First-principles data

[PBEsol] β-HgS: mean atomic volume = 25.5 Å^3/atom; vs experimental value: volume 25.05 Å³/atom (diffraction)
[PBEsol] tetragonal magnesium gold fluoride (MgAu2F8) (I422, #97) (remark: doubtful: two programs disagree under PBEsol): calculated minimum vertical band gap = 1.647 eV
[PBEsol+SOC] tetragonal intermetallic Hf3FeCo2 (P4/mmm, #123): electronic density of states near the Fermi level (within about 0.2 eV) = 0.891 states/eV per atom, highest spin moment of any atom = 0.562 μ_B, maximum magnitude of the site-projected orbital moment = 0.034 μ_B
[optB88-vdW] tetragonal Al2GeSe (I-42d, #122), (001) in-plane biaxial strain of -1.6%: me* = 0.10 m_e
[PBEsol] orthorhombic intermetallic Cu5Fe (Cmmm, #65): ΔEf = 0.13 eV/atom
[r2SCAN+D3(BJ)] YOCl (R-3m): direction-averaged hole mass mh (harmonic mean) = 2.057 m_e, shear modulus (VRH average) = 22.22 GPa, VRH Young's modulus = 56.73 GPa, elastic modulus C11 = 134.7 GPa, elastic modulus C12 = 46.21 GPa
[LDA] L12 FePd3, antiferromagnetic order between adjacent (001) planes (remark: doubtful: it includes the strain energy of another functional's geometry): total energy with respect to the ferromagnetically initialised solution = 37.62 meV per Fe atom
[AM05+SOC] cubic manganese silicide (Mn3Si) (Fm-3m, #225) (remark: doubtful): electronic density of states near the Fermi level (within about 0.2 eV) = 1.027 states/eV per atom, highest spin moment of any atom = 2.199 μ_B, maximum magnitude of the site-projected orbital moment = 0.015 μ_B; vs experimental value: ordered moment 0.19 μB (DO3, for Mn, A,C site)
[PBEsol] Ir2PtMn (Pmmm): electronic density of states near the Fermi level (within about 0.4 eV) = 1.100 states/eV per atom, Γ-point frequency of the computational cell's topmost phonon branch = 224.1 1/cm, highest spin moment of any atom = 2.306 μ_B
[SevenNet-l3i5 (machine-learned potential)] trigonal lithium actinium antimonide (Li3AcSb2) (P-3m1, #164), same cell size and shape as Li3AcBi2: elastic modulus C44 = 14.50 GPa, VRH Poisson's ratio = 0.297, longitudinal wave velocity of the polycrystalline aggregate = 3.009 km s⁻¹, shear sound speed (polycrystalline) = 1.617 km s⁻¹, Debye temperature ΘD from the average sound velocity = 180.2 K
[PBEsol] trigonal barium bismuth oxide (BaBi2O6) (P-31m, #162), external pressure of 7.5 GPa (remark: doubtful): direction-averaged hole mass mh (harmonic mean) = 1.674 m_e
[MACE-MPA-0 (machine-learned potential)] cubic intermetallic Pd7Sn (Fm-3m, #225): K0 = 144 GPa